K8NbPbAs5 (C2/c): theory against experiment

### Volume
| source | value | notes |
|---|---|---|
| r²SCAN+rVV10 | 32.49 Å³/atom | calculated |
| measured | 32.93 Å³/atom | 293 K, diffraction |